First-principles data

| compound | space group | case | functional | remark | result | lab value |
|---|---|---|---|---|---|---|
| HfNbC2 (hafnium niobium carbide) | P4/mmm, No. 123 | +4.5% isotropic strain within the (001) plane | r2SCAN meta-GGA | without LO-TO splitting | highest phonon wavenumber at q = 0 (without LO–TO splitting) 654 1/cm | - |
| FePb3S4 (iron lead sulfide) | Cmmm, No. 65 | - | SevenNet-0 (machine-learned potential) | - | B_0 58 GPa | - |
| Nb2MoGeSi5 | Cm | - | DFT (PBE) | - | volume per atom 15 Å³/atom | - |
| cubic caesium tin bromide | Pm-3m, No. 221 | +2.4% isotropic strain within the (001) plane | CHGNet 0.3.0 (machine-learned potential) | - | volume per atom 43 Å³/atom | - |
| GeHfCSn | P3m1, No. 156 | - | DFT (PBEsol) | - | crystal density 8.252 g/cm^3; avg. NN distance r_NN 2.251 Å; cell length a 3.390 Å; c-axis lattice parameter 7.721 Å; average distance from the Hf site to the atoms in its nearest-neighbour shell 2.103 Å | - |
| GaAlNSb | R3m | - | r2SCAN+rVV10 | - | cell length a 3.136 Å; c-axis lattice parameter 26.08 Å; crystal density 5.214 g/cm^3; avg. NN distance r_NN 2.103 Å | - |
| NiCu5 | P4/mmm | - | DFT (PBE) | - | volume per atom 12 Å³/atom | - |
| Si3Ge2Sn | Imm2, No. 44 | uniaxially strained by -2.4% along [100] | PET-MAD-S 1.6 (machine-learned potential) | - | volume per atom 23 Å³/atom | - |
| marcasite-type RuAs2 | Pnnm | +0.75% uniaxial strain along [010] | DFT (PBE) | - | volume per atom 17 Å³/atom | unstrained RuAs2 (Pnnm): volume 16.61 Å³/atom (diffraction) |
| chalcopyrite magnesium silicon diphosphide | - | - | SevenNet-l3i5 (machine-learned potential) | without LO-TO splitting | highest phonon wavenumber at q = 0 (without LO–TO splitting) 427 1/cm | - |
| cubic CsGeI3 | Pm-3m | - | SCAN | - | theoretical direct band gap 0.549 eV | CsGeI3 (R3m): band gap 1.6 eV |
| BaPbZr2O6 (barium lead zirconium oxide) | P4mm, No. 99 | - | MACE-MPA-0 (machine-learned potential) | - | softest optical mode frequency at q = 0 (negative if unstable) -83.17 1/cm | - |
| Nb3Pt3SnGeSi2 | Pm, No. 6 | - | PET-OMat-S (machine-learned potential) | doubtful: it relaxed to a cell whose proportions differ from the given one's by over 8% | B_0 140 GPa | - |
| BiSc2InN4 (bismuth scandium indium nitride) | P4/mmm, No. 123 | +1% isotropic strain within the (001) plane | DFT (PBEsol) | - | electronic density of states near the Fermi level (within about 0.2 eV) 0.135 states/eV per atom; strain energy 2.567 meV/atom; average in-plane stress (tensile positive) 3.362 GPa | - |
| rock-salt SnSe | Fm-3m | - | TPSS | - | B_0 52 GPa | SnSe (GeS-type orthorhombic (Phase I), Pnma): bulk modulus 39.8 GPa (powder, 300 K, EOS fit to synchrotron XRD P-V data) |
| MgZn4O5 (magnesium zinc oxide) | P3m1, No. 156 | -0.5% isotropic strain within the (0001) plane | MACE-MPA-0 (machine-learned potential) | - | strain energy 0.415 meV/atom; average in-plane stress (tensile positive) -1.085 GPa | - |
| silicon ditelluride (SiTe2) | P-3m1, No. 164 | - | PBE+D3(BJ) | - | crystal density 5.947 g/cm^3; avg. NN distance r_NN 2.711 Å; cell length a 3.744 Å; c-axis lattice parameter 6.514 Å; ⟨d_NN⟩ (Si site, 6-fold coordination) 2.711 Å | SiTe2 (phase not stated): density 4.39 g/cm³ |
| Mg2TaSb3O12 | Cmm2, No. 35 | - | DFT (PBEsol) | - | B_0 175 GPa | - |
| MnPd intermetallic | R-3m, No. 166 | - | DFT (PBEsol) | not the ground state | crystal density 9.296 g/cm^3; avg. NN distance r_NN 2.662 Å; cell length a 2.808 Å; c-axis lattice parameter 12.67 Å; min. NN distance for Pd 2.662 Å | - |
| Cd4Sn3Pb intermetallic | I-42m, No. 121 | - | r2SCAN+SOC | - | electronic density of states near the Fermi level (within about 0.2 eV) 0.533 states/eV per atom | - |
| hafnium zirconate (HfZrO4) | P-4m2, No. 115 | - | r2SCAN meta-GGA | - | conduction-band effective mass 0.85 m_e | - |
| Ba3ZrTi2O9 | P4/mmm | -3.6% biaxial strain in the (001) plane | DFT (PBEsol) | - | conduction-band effective mass 0.58 m_e | - |
| TaW intermetallic | Pm-3m, No. 221 | - | r2SCAN meta-GGA | doubtful: it includes the strain energy of another functional's geometry | relative total energy (Cmmm phase taken as zero) -39.83 meV/atom | - |
| Ag2TaNbO6 (silver tantalum niobium oxide) | R3, No. 146 | - | DFT (PBE) | - | directionally averaged hole effective mass (harmonic mean) 1.806 m_e | - |
| Ga2AlP2As | P3m1 | - | PET-OMat-S (machine-learned potential) | - | heat of formation -0.4 eV/atom | - |
| CaH2GeO4 | I-42d, No. 122 | pressure: 9 GPa | r2SCAN meta-GGA | - | volume per atom 9 Å³/atom | - |
| BaPbAl4Te8 (barium lead aluminum telluride) | P422, No. 89 | - | DFT (PBE) | - | cell length a 8.476 Å; c-axis lattice parameter 6.756 Å; crystal density 5.040 g/cm^3; avg. NN distance r_NN 2.785 Å | - |
| Ag2PdBr4 (silver palladium bromide) | P4/mmm, No. 123 | - | r2SCAN meta-GGA | - | conduction-band effective mass 0.62 m_e | - |
| titanium orthosilicate (TiSiO4) | P63mc, No. 186 | - | r2SCAN meta-GGA | - | theoretical direct band gap 4.590 eV | - |
| TaW2Ge3Si3 | I4mm | - | r2SCAN meta-GGA | - | heat of formation -0.1 eV/atom | - |
| Co | Fm-3m | - | PW91 | - | volume per atom 11 Å³/atom | volume 11.17 Å³/atom (diffraction) |
| FePtNi6 intermetallic | Pmm2, No. 25 | - | SCAN | doubtful: it includes the strain energy of another functional's geometry | heat of formation -0.1 eV/atom | - |